Calculated properties

With PET-OMAD-S (machine-learned potential), we obtain for MgZnO<sub>2</sub> (space group P4/nmm, No. 129) (at a pressure of 4.5 GPa) a volume of 9.3 Å³ per atom.
Experimentally, InN (P63mc) has a band gap of 0.7 eV (photoluminescence). Calculations on rock-salt InN (space group Fm-3m) with HSE03 yield a calculated band gap of 0.76 eV.
With rVV10, we obtain for CdPdAu<sub>6</sub> (space group I4/mmm, No. 139) a volume of 18.5 Å³ per atom.
With DFT (r2SCAN), we obtain for Ta<sub>3</sub>Nb<sub>2</sub>CN<sub>4</sub> (space group P-6m2, No. 187) (remark: doubtful: two programs disagree under PBEsol) a density of 12.10 g/cm³.